Computed values

formula  space group  system  theory  remark  ionization potential [eV]  experimental value
ordered AlSe0.5S0.5  -  nanosheet  HSE03  doubtful  6.49  -
Zn2SSe  Cm  (010) surface, 5.8 Å film  PBE0@PBE  -  7.11  -
Bi2S3  R-3m  nanosheet, N = 3 layers  DFT-LDA  -  6.31  -
3R-WS2  -  nanosheet, N = 2 layers  r2SCAN+rVV10  doubtful  5.39  WS2 (R3m): ionisation energy = 5.74 eV (film, 1 layer)